DFT results

BiVO₄ [C2/m], keeping the InVO₄ lattice / PBEsol / lowest optical phonon at the zone centre (negative if imaginary) -93.90 cm⁻¹
Hf₂TiTe₆ [P3̄m1], -2% (0001) biaxial strain / r²SCAN+D3(BJ) / volume 28.6 Å³ per atom
HfV2B6 [P6/mmm] / optB86b-vdW / theoretical band gap 0.00 eV
Tl₂CdZnF₆ [P4/mmm], +1.2% (001) biaxial strain / HSE06 / theoretical smallest direct gap 5.121 eV / energy relative to the unstrained cell 1.481 meV/atom / mean in-plane stress, positive in tension 1.411 GPa
TiNiCu [I4mm] / PBEsol / formation energy -0.33 eV per atom
In₂Se₂BrI [Cm], keeping the In₂Te₂BrI lattice / HSE06+D3 / theoretical band gap 2.41 eV
AlBiO₃ [C2/m], -1% (001) biaxial strain / SevenNet-0 (machine-learned potential) / volume 12.3 Å³ per atom
RuAl2 [Fddd], -1% biaxial strain in the (001) plane / r2SCAN / volume 13.5 Å³ per atom
CaTiPt₂Sn [I4̄m2] / r2SCAN (remark: without LO-TO splitting) / highest zone-center phonon frequency 240 cm⁻¹
HfZr4Zn [P4/mmm] / PBEsol / resistivity times mean free path, ρλ (in the basal plane) 9.030 10⁻¹⁶ Ω m² / resistivity times mean free path, ρλ (along c) 21.94 10⁻¹⁶ Ω m² / Poisson's ratio (Hill average) 0.355 / longitudinal speed of sound in a polycrystal 4.239 km/s / transverse speed of sound in a polycrystal 2.008 km/s / elastic Debye temperature 244.9 K
Al₄P₃As [Amm2] / optB86b-vdW / volume 21.3 Å³ per atom
Hf2Pd3PtAu2 [C222] / r²SCAN+SOC (remark: doubtful: it includes the strain energy of another functional's geometry) / formation energy -0.82 eV per atom
CsK₂Ag₃C₆ [C2/m] / HSE06 (remark: doubtful: it includes the strain energy of another functional's geometry) / energy of mixing from CsAgC2 and KAgC2 in the P4/mmm structure 12.97 meV/atom
WS₃ [Im3̄] / r2SCAN / lowest optical phonon at the zone centre (negative if imaginary) 92.88 cm⁻¹
AgGaSe₂O₈ [C2/m], -1% (001) biaxial strain / HSE06 / theoretical band gap 3.29 eV
BaSr₂NiO₄ [C2/c] / RS-DDH / largest spin moment on one atom 1.465 μB
MgSiAs₂ [Pna2₁] / r2SCAN / volume 23.5 Å³ per atom
Nb₃Rh [Pm3̄n], under uniaxial strain of -1% in the [110] direction / HSE06 / lowest optical phonon at the zone centre (negative if imaginary) 111.2 cm⁻¹
cristobalite-type BAsO₄, -1.2% (110) biaxial strain / PBEsol / lowest optical phonon at the zone centre (negative if imaginary) 204.2 cm⁻¹ / mean lattice thermal conductivity at 300 K 34.80 W/(m K) / lattice thermal conductivity across the c axis at 300 K 36.68 W/(m K) / lattice thermal conductivity along the c axis at 300 K 31.04 W/(m K) / mean lattice thermal conductivity at 300 K with a single isotope of each element 34.88 W/(m K)
Ga2TaBiO8 [Cmmm], on the lattice of Ga2TaSbO8 / HSE06 / theoretical smallest direct gap 2.165 eV
PbHfO₃ [P2₁/m] / LDA / theoretical band gap 2.33 eV [expt.: PbHfO3 (perovskite, Pbam): band gap = 3.4 eV (optical measurement)]
MgCdZn₃SSe₄ [Cm] / r2SCAN / hole mass (harmonic mean over directions) 0.351 m_e / highest zone-centre vibration of the computed cell 317.1 cm⁻¹ / energy of mixing from Mg2Zn3SSe4 and Cd2Zn3SSe4 in the Cm structure 5.485 meV/atom
Ca₂ZnO₃ [Cc] / r2SCAN / lowest optical phonon at the zone centre (negative if imaginary) 73.22 cm⁻¹ / mean electronic relative permittivity 3.398 / long-wavelength refractive index (mean over directions) 1.843
Rb₂I₂BrCl [P1̄], (2+2) SL / r2SCAN / density 3.429 g/cm³ / mean distance to the nearest neighbour 3.074 Å / lattice constant a 4.733 Å / lattice constant b 9.473 Å / lattice constant c 11.91 Å / mean distance from Cl to its 6 nearest neighbours 3.282 Å